vdW-DF2 run on hexagonal intermetallic WAl5 (space group P6322, no. 182), substitutional As impurity at the Al site (site 2 of 3), 1 in 40 (remark: doubtful: it includes the strain energy of another functional's geometry) finished: ΔE_sub = 1.66 eV
DD-r2SCANH run on ScBi3O6 (space group P21/c), neutral Sc vacancy, 40-atom cell (remark: doubtful) finished: calculated largest gap near EF = 1.367 eV
r2SCAN+D3(BJ) run on Hf2SSe3 (space group P21/m) finished: mean atomic volume = 24.6 A^3/atom
DFT (LDA) run on monoclinic ordered Ge1.5Si2.5C3 (space group Cm, no. 8), neutral missing Si atom (site 4 of 5), 42-atom cell finished: mean density of states in a window of roughly ±0.4 eV centred on EF = 0.093 states/eV per atom
SevenNet-l3i5 (machine-learned potential) run on CuPtF6 (space group R-3) finished: min. optical phonon freq. at Γ (imag. as negative) = 109.5 1/cm
r2SCAN+rVV10 run on rhombohedral magnesium indium chromium sulfide Mg2InCr3S8 (space group R-3m, no. 166), substitutional Zn impurity at the Cr site, 1 in 6 (remark: not the ground state) finished: net spin magnetisation per cell = 14 μ_B, highest spin moment of any atom = 2.908 μ_B
DFT (LDA) run on V4W5 (space group I4/mmm), neutral W-on-V antisite, 27-atom cell, W-rich (remark: doubtful: it includes the strain energy of another functional's geometry) finished: energy of formation = -0.41 eV
DFT-PBEsol run on tetragonal intermetallic CaZn2Al2 (space group I4/mmm, no. 139) finished: mean atomic volume = 18.7 A^3/atom
DFT (r2SCAN) run on rhombohedral intermetallic Sc4Pt2AgCu (space group R-3m, no. 166), neutral missing Pt atom, 32-atom cell, from the pure elements finished: energy of formation = 3.49 eV
r2SCAN+D3(BJ) run on orthorhombic ordered Sn0.25Ge0.75 (space group Imm2, no. 44), (010) facet, 6.8 Å film, hydrogen-capped finished: IP = 4.47 eV
HSE12s run on orthorhombic CdHg2SeTe2 (space group Cmc21, no. 36), (010) facet, 11.7 Å film finished: IP = 5.63 eV
DFT-PBEsol run on MnFeS3 (space group P21/m) finished: unit-cell parameter a = 5.684 Å, unit cell dimension b = 3.234 Å, lattice parameter c = 7.859 Å, density = 4.859 g/cm^3, ⟨dNN⟩ = 2.230 Å, lattice parameter β (conventional cell) = 101.6 °
r2SCAN+SOC run on V2RhPd2 (space group I4/mmm) finished: mean density of states in a window of roughly ±0.2 eV centred on EF = 0.695 states/eV per atom
r2SCAN+D3(BJ)-ATM run on GaSe (space group P-6m2), Li substituting for Se (site 1 of 2), 1 in 16 (remark: doubtful) finished: net spin magnetisation per cell = 1 μ_B
r2SCAN+SOC run on L10 IrNb, substitutional Sn impurity at the Ir site, 1 in 16 (remark: doubtful: it includes the strain energy of another functional's geometry) finished: ΔE_sub = 0.67 eV
r2SCAN+SOC run on monoclinic yttrium sulfide Y5S6 (space group C2/m, no. 12), (010) facet, 17.3 Å film finished: work function φ = 2.76 eV
DFT (r2SCAN) run on Ti2TeSe6, Sb substituting for Te in a sheet, 1 in 5 finished: unit-cell parameter a = 3.685 Å, unit cell dimension b = 19.50 Å, geometric thickness (center to center of the outermost atoms) = 3.145 Å, mean distance between the dopant and its 6 nearest neighbours = 2.746 Å, areal strain based on area per atom = -0.379 %
r2SCAN+D3(BJ)-ATM+SOC run on triclinic tungsten ruthenium selenide W2RuSe4 (space group P-1, no. 2) (remark: doubtful: it includes the strain energy of another functional's geometry) finished: ΔHf = -0.52 eV atom⁻¹
hybrid DFT (HSE06) run on akimotoite (magnesium metasilicate) (space group R-3, no. 148), substitutional Ga impurity at the Mg site, 1 in 14 finished: unit-cell parameter a = 4.727 Å, lattice parameter c = 13.68 Å, mean distance between the dopant and its 6 nearest neighbours = 2.215 Å, per-atom volume change ΔV/V0 = 1.012 %
MS0 run on Pd2Ag5 (space group C2/m) finished: mean density of states in a window of roughly ±0.4 eV centred on EF = 0.288 states/eV per atom
r2SCAN+D3(BJ) run on Y2Sc3In2N7 (space group R3m), O substituting for N (site 3 of 7), 1 in 21 (remark: doubtful) finished: ΔE_sub = -2.84 eV
DFT (LDA) run on rhombohedral indium chromium oxide InCrO2 (space group R-3m, no. 166), (11-20) facet, 7.5 Å film (remark: doubtful: it includes the strain energy of another functional's geometry) finished: surface energy σ = 1.75 J m-2
HISS run on monoclinic vanadium niobium oxide VNbO4 (space group C2/m, no. 12), (001) facet, 12.5 Å film (remark: doubtful: this k-mesh is coarse for a metal) finished: IP = 6.48 eV
DFT (r2SCAN) run on tetragonal ordered Sn0.5Ge3.5C (space group I-4m2, no. 119) finished: min. optical phonon freq. at Γ (imag. as negative) = 42.95 1/cm
DFT (LDA) run on orthorhombic strontium palladium phosphide SrPdP (space group Amm2, no. 38) (remark: doubtful: it includes the strain energy of another functional's geometry) finished: ΔHf = -1.05 eV atom⁻¹
EV93 run on Sc6InAl5 (space group C2/m), Ga substituting for Al (site 3 of 3), 1 in 10 finished: mean density of states in a window of roughly ±0.4 eV centred on EF = 0.541 states/eV per atom
AM05 run on triclinic NaPSe3 (space group P-1, no. 2), neutral missing Se atom (site 2 of 3), 30-atom cell, from the pure elements (remark: doubtful: it includes the strain energy of another functional's geometry) finished: energy of formation = 0.52 eV
hybrid DFT (HSE06) run on tetragonal yttrium indium selenide Y5InSe4 (space group I4/m, no. 87), (110) facet, 12.9 Å film finished: work function φ = 2.40 eV
DFT (r2SCAN) run on tetragonal hafnium vanadium germanide HfVGe (space group P4/nmm, no. 129), (100) facet, 14.6 Å film finished: surface energy σ = 2.59 J m-2
DFT (r2SCAN) run on cubic barium magnesium germanide BaMgGe (space group P213, no. 198) finished: mean atomic volume = 32.0 A^3/atom [measured: BaMgGe (P4/nmm): volume 28.42 Å³/atom (diffraction)]
DFT (r2SCAN) run on monoclinic As2Ga3P (space group C2, no. 5), (100) facet, 11.8 Å film finished: IP = 5.26 eV
DFT (r2SCAN) run on triclinic ordered NbWS2.5Se1.5 (space group P1, no. 1), substitutional P impurity at the Se site (site 1 of 3), 1 in 6 finished: mean density of states in a window of roughly ±0.4 eV centred on EF = 0.496 states/eV per atom